First-principles data

| crystal | space group | case | theory | remark | result | observed |
|---|---|---|---|---|---|---|
| Cs1 H2 Rb1 Se2 | P1, No. 1 | - | DFT (PBEsol) | - | highest Gamma-point phonon wavenumber of the calculated cell 2284 cm^-1; energy of mixing ΔE_mix (reference states: CsHSe and RbHSe, both in space group P-1) 5.550 meV atom⁻¹ | - |
| copper aluminium ditelluride | Pm, No. 6 | pressurized to 1 GPa | rVV10 | without LO-TO splitting | highest optical phonon frequency at Γ 326 cm^-1 | - |
| Hf3 O1 Ta1 | Pm-3m, No. 221 | +3% [110] uniaxial strain | HSE06 hybrid DFT | - | calculated electronic band gap 0.00 eV | - |
| copper(II) metasilicate | Pmma, No. 51 | +1.5% [010] uniaxial strain | r2SCAN+D3(BJ) | not the ground state | calculated electronic band gap 1.38 eV | unstrained CuSiO3 (dehydrated dioptase, R-3): band gap 3.52 eV (powder, 300 K, UV-VIS reflectance) |
| Co4 Lu1 Yb1 | I-4m2, No. 119 | - | optB88-vdW | 4f moments left out | density of states within about 0.4 eV of the Fermi energy 1.292 states/eV per atom; spin polarization P close to the Fermi level -35.64 %; max. atomic spin moment ms 0.775 Bohr magnetons | - |
| Ga5P3AsSb | R3m | - | r2SCAN+D4 | - | calculated lowest direct band-gap energy E_dir 0.192 eV | - |
| InGaP2 | P3m1 | at 1 GPa | DFT-LDA | - | calculated electronic band gap 0.68 eV | InGaP2 (phase not stated) at ambient pressure: band gap 1.8 eV |
| PNO | I212121 | - | DFT (PBEsol) | - | volume 12.6 Å³ per atom | - |
| Ge1 Mg4 O8 Si1 | I-4, No. 82 | - | SevenNet-0 (machine-learned potential) | - | volume 12.1 Å³ per atom | - |
| Ag4 Au1 Ni1 | P4/mmm, No. 123 | - | DFT (PBEsol) | - | incompressibility 141 GPa | - |
| SrCaSb4 | P-1 | +1% biaxial strain in the (001) plane, other dimensions held | HSE06 hybrid DFT | - | strain energy 1.832 meV atom⁻¹; average in-plane stress (tensile positive) 0.941 GPa | - |
| Al1 Ir2 Zn1 | P4/mmm, No. 123 | - | PET-OMat-S (machine-learned potential) | without LO-TO splitting | highest optical phonon frequency at Γ 347 cm^-1 | - |